HSE06@PBE gives pyrargyrite Ag$_{3}$SbS$_{3}$ ((0001)-plane biaxial strain: +2.4%, cell clamped out of plane) a theoretical E$_{gap}$ of 1.32 eV. Experiment gives unstrained Ag3SbS3 (R3c) a band gap of 1.91 eV (single crystal, 300 K, optical absorption edge).

Stillinger-Weber (force field) gives Cd$_{7}$S$_{5}$Se$_{2}$ (space group R3m) (remark: without LO-TO splitting) a highest phonon wavenumber at q = 0 (without LO–TO splitting) of 377 cm-1.

r2SCAN gives ZrNbO$_{4}$ (space group C2/m) a volume per atom of 13.4 Å³/atom.

PBE gives In$_{5}$Al$_{3}$N$_{4}$P$_{4}$ (space group P3m1) ((0001)-plane biaxial strain: +1%) a lattice parameter along the a axis of 3.784 Å, a c of 24.61 Å, a density of 4.544 g/cm^3, a mean distance to the closest neighbouring atom of 2.224 Å, a shortest center-to-vertex distance in the In coordination polyhedron of 2.178 Å and a longest In bond length in the first coordination shell of 2.472 Å.

r2SCAN+rVV10 gives Pd$_{5}$CaSe (space group P4/mmm) a DOS within ~0.2 eV of E$_{F}$ of 0.362 states/eV per atom, a VRH shear modulus G of 41.71 GPa, a Hill-averaged Young's modulus of 112.8 GPa, an elastic stiffness constant C$_{11}$ of 170.4 GPa, an elastic stiffness constant C$_{12}$ of 116.6 GPa and an elastic stiffness constant C$_{13}$ of 97.92 GPa.

MACE-MPA-0 (machine-learned potential) predicts that SiGe$_{2}$P$_{4}$ (space group P2$_{1}$/m) has a volume per atom of 22.6 Å³/atom.

PBEsol gives Cs$_{4}$ZnCl$_{6}$ (space group Im$\bar{3}$m) (-3% [001] uniaxial strain) a theoretical minimum direct energy gap of 4.087 eV.

PBEsol predicts that YSc$_{2}$InN$_{4}$ (space group Cm) has a directional harmonic mean hole mass ⟨1/m$_{h}$*⟩⁻¹ of 0.414 m_e.

PBE predicts that Al4P2AsSb (space group Cm) (-3% uniaxial strain along [010]) has a lattice parameter along the a axis of 13.52 Å, a lattice constant b of 3.936 Å, a c of 7.091 Å, a density of 3.270 g/cm^3, a mean distance to the closest neighbouring atom of 2.426 Å and a shortest center-to-vertex distance in the Sb coordination polyhedron of 2.587 Å.

PBEsol predicts that InAl$_{2}$As$_{3}$ (space group P3m1) (keeping the InAl$_{2}$P$_{3}$ lattice) has a theoretical E$_{gap}$ of 0.80 eV.

PBE predicts that Sc$_{2}$TaVAl$_{2}$As$_{2}$ (space group Pm) (at p = 3 GPa) has a DOS within ~0.2 eV of E$_{F}$ of 0.341 states/eV per atom.

PBE gives Na2WO4 (space group Cmcm) (remark: doubtful; without LO-TO splitting) a highest phonon wavenumber at q = 0 (without LO–TO splitting) of 918 cm-1. In experiments on Na2WO4 (cubic spinel, Fd-3m), the highest zone-centre phonon is 925 cm⁻¹ (powder, 300 K, Raman spectroscopy).

r2SCAN gives SrAgMnAs$_{2}$ (space group I$\bar{4}$m2) a volume per atom of 22.2 Å³/atom.

r2SCAN gives HfNbTi$_{2}$O$_{8}$ (space group Cm) ((100)-plane biaxial strain: -0.8%) (remark: doubtful) a DOS within ~0.4 eV of E$_{F}$ of 0.294 states/eV per atom.

PBEsol gives K$_{2}$BaMgP$_{2}$O$_{8}$ (space group P$\bar{3}$m1) a volume per atom of 13.1 Å³/atom.

PBE predicts that TlGeN2 (space group P63/mmc) (at 6 GPa) has a DOS within ~0.2 eV of E$_{F}$ of 0.339 states/eV per atom.

HSE06@PBE predicts that In3GaS6 (space group R3) (-0.75% uniaxial strain along [11-20]) has a theoretical E$_{gap}$ of 1.02 eV.

MACE-MPA-0 (machine-learned potential) gives B2 RuAl a volume per atom of 13.6 Å³/atom. Experimentally, it has a volume of 13.39 Å³/atom (diffraction).

HSE06@PBE gives a sheet of BiSbSeTe2 (+3% uniaxial strain along a shortest lattice vector) a theoretical minimum direct energy gap of 1.321 eV.

PET-OMat-S+D3(BJ) (machine-learned potential) gives NaFeN (space group P6$_{3}$mc) ((10$\bar{1}$0)-plane biaxial strain: +1%, cell clamped out of plane) a lowest zone-centre optic mode frequency (negative when imaginary) of 51.72 cm-1.

RPBE gives WGeSi (space group Cmcm) a theoretical E$_{gap}$ of 0.00 eV.

PBEsol gives a 2D sheet of Ga$_{3}$P$_{3}$H$_{2}$ (remark: doubtful) an E$_{vac}$ − E$_{VBM}$ of 3.53 eV.

PET-OMAD-S (machine-learned potential) predicts that MoRe (space group Cmm2) (at p = 6 GPa) has a volume per atom of 14.7 Å³/atom.

PBE+D3(BJ) gives PbSnAs$_{2}$ (space group R3m) (keeping the PbSnP$_{2}$ lattice) a DOS within ~0.2 eV of E$_{F}$ of 0.183 states/eV per atom and a mean magnitude of the group velocity on the Fermi surface of 3.473 10⁵ m/s.

PBEsol gives chalcopyrite MgSiN$_{2}$ (space group I$\bar{4}$2d) ((001)-plane biaxial strain: -3.6%, cell clamped out of plane) a lowest zone-centre optic mode frequency (negative when imaginary) of 313.9 cm-1.

PBEsol predicts that half-Heusler DyPtBi has a Debye temperature from elastic constants of 198.7 K.

PBEsol predicts that InAl$_{3}$O$_{6}$ (space group R3) ((10$\bar{1}$0)-plane biaxial strain: -0.75%) has a theoretical E$_{gap}$ of 3.68 eV.

SevenNet-0 (machine-learned potential) gives WMo2Si6 (space group C222) (-1.5% biaxial strain in the (010) plane) an energy relative to the unstrained structure of 4.107 meV per atom and a direction-averaged in-plane stress σ$_{ip}$ (positive for tension) of -3.262 GPa.

PBE+U predicts that GeFe$_{2}$O$_{4}$ (space group I4$_{1}$/amd) has a maximum site-projected spin moment of 3.740 Bohr magnetons. In the lab, GeFe2O4 (Fd-3m) shows an ordered moment of 3 μB (for Fe, give or take 0.1, in a non-coplanar order with six propagation vectors, by neutron diffraction, on a single crystal).

PBEsol predicts that ErNi2B2C (space group I4/mmm, no. 139) has a maximum site-projected spin moment of 2.544 Bohr magnetons.

GLLB-SC predicts that SnZnS2 (space group R3m) (on the lattice of SnZnSe2) has an electron band mass of 0.47 m_e.

PBEsol predicts that Zn4S3Se (space group P3m1) (+0.5% biaxial strain in the (11-20) plane) (remark: without LO-TO splitting) has a highest phonon wavenumber at q = 0 (without LO–TO splitting) of 331 cm-1.